Computed values

According to r2SCAN+rVV10, averaged at 300 K, CsIO3 (space group #217) has a mean hole mass of 0.62 mₑ.
At the r²SCAN level, intermetallic Na2Au8InAl7 (space group #23) shows a volume of 21.1 Å³ per atom.
At the r²SCAN level, In3Ta3O12B2 (space group #157) shows a formation energy of -2.43 eV per atom.
At the r²SCAN level, MgGeO3 (space group #73) shows a density of 4.88 g/cm³, an energy above competing phases of 93 meV/atom and a cohesive energy of 5.08 eV/atom. Measurements on MgGeO3 (ilmenite, R-3) find a density of 4.97 g/cm³.
At the r2SCAN+rVV10 level, cotunnite-type SrH2 shows a volume of 14.6 Å³ per atom. When it is measured, the volume is 14.93 Å³/atom (293 K, diffraction).
At the r²SCAN level, V2RuSi (space group F-43m) shows a formation energy of -0.55 eV per atom.
At the PBEsol with the coupling to phonons level, intermetallic Mo5Re3 (space group #115) shows a Sommerfeld coefficient γ of 39.02 mJ/(mol K²).
At the HSE06 level, Sr2ScTaO6 (space group C2/m) shows a calculated least direct gap of 5.09 eV.
At the r²SCAN level, ZrSe2O6 (space group #4) shows a formation energy of -1.77 eV per atom. Experiment gives ZrSe2O6 (phase not stated) a formation enthalpy of -1609.5 kJ/mol (298.15 K, HF solution calorimetry).
According to r²SCAN, K2GeO2S (space group #12) (remark: without LO-TO splitting) has a highest zone-center phonon frequency of 783 cm⁻¹.
According to r²SCAN, LuNdO2Br2 (space group #129) (remark: 4f moments left out) has a net magnetic moment of 0.00 μB per atom.
At the r2SCAN+rVV10 level, strontium gold nitride (SrAuN) (space group #62) shows a density of 9.01 g/cm³, an energy above competing phases of 235 meV/atom and a cohesive energy of 4.01 eV/atom.
According to r²SCAN, UO2(SO3) (space group P21/m) has an electronic permittivity of 3.18, a lowest optical vibration of 34 cm⁻¹, a highest vibration at Γ, with the longitudinal shift of 1030 cm⁻¹ and a width of negative permittivity between 770 and 1250 cm⁻¹ of 0 cm⁻¹.
According to HSE06 with spin-orbit coupling, Pd2Se2S (space group #36) has a calculated band gap of 0.86 eV.
According to r2SCAN+rVV10, KBO2 (space group R-3c) has a density of 2.47 g/cm³, an energy above competing phases of -44 meV/atom and a cohesive energy of 5.73 eV/atom. When it is measured, the density is 2.3 g/cm³ (298 K).
At the r²SCAN level, Ba2MgGa3 (space group Cm) shows a width of the hyperbolic range of photon energy of 0.00 eV, a chroma C* of 3, a lightness L* of 79, a redness a* of 0.00, a yellowness b* of -3 and a least plasma energy over polarisations of 2.69 eV.
At the r2SCAN, of the electrons alone, at long wavelengths level, Cs2AlH5 (space group P4/mmm) shows a refractive index of 1.738 and a birefringence of 0.113.
At the r²SCAN level, intermetallic Ra3Au2 (space group #148) shows a volume of 41.7 Å³ per atom.
At the r²SCAN level, tantalum iron osmium antimonide (Ta3Fe2OsSb3) (space group #119) shows a density of 12.31 g/cm³, an energy above competing phases of 20 meV/atom and a cohesive energy of 5.66 eV/atom.
At the DD-RSH-CAM with spin-orbit coupling level, KInTe2 (space group I4/mcm) shows a calculated excess of the least direct gap over the band gap by DD-RSH-CAM of 0.37 eV.
According to r²SCAN, Ba2TeO4 (space group #42) has a volume of 18.6 Å³ per atom.
At the r²SCAN level, CsSbCO3F2 (space group #2) shows a calculated band gap of 4.54 eV.
According to r2SCAN+D4, averaged at 300 K, SbAsOSe2 (space group P21/c) has a mean hole mass of 0.92 mₑ.
At the HSE06 level, magnesium gallium nitride (MgGa4N4) (space group #166) shows a calculated band gap of 2.21 eV.
At the r2SCAN+rVV10 level, sodium tin chloride (NaSnCl3) (space group #161) shows a lowest optical vibration at Γ of 48 cm⁻¹, a highest vibration at Γ, with the longitudinal shift of 260 cm⁻¹ and a mean frequency of the polar vibrations of 102 cm⁻¹.
According to PBE, Zr3SnN (space group P63/mmc) has a volume of 18.7 Å³ per atom.
According to HSE06, SnGeSe2 (space group Pmc21) has a calculated least direct gap of 1.49 eV.
According to r²SCAN, magnesium zinc oxide (MgZnO2) (space group #33) has a hole mass in the heaviest direction of 4.54 mₑ and a holes' distance to the next band at their edge of 0.02 eV.
At the r²SCAN level, Th2BeAlSi2 (space group Imm2) shows a formation energy of -0.64 eV per atom.
At the HSE06 level, cadmium beryllium oxide (Cd2BeO3) (space group #36) shows a formation energy of -1.58 eV per atom.
At the r2SCAN+rVV10 level, Ba2Cs2NH3 (space group #166) shows a density of 4.43 g/cm³, an energy above competing phases of 56 meV/atom and a cohesive energy of 2.71 eV/atom.
At the r²SCAN level, strontium lead titanium oxide (SrPbTi2O6) (space group #44) shows a calculated least direct gap of 2.68 eV.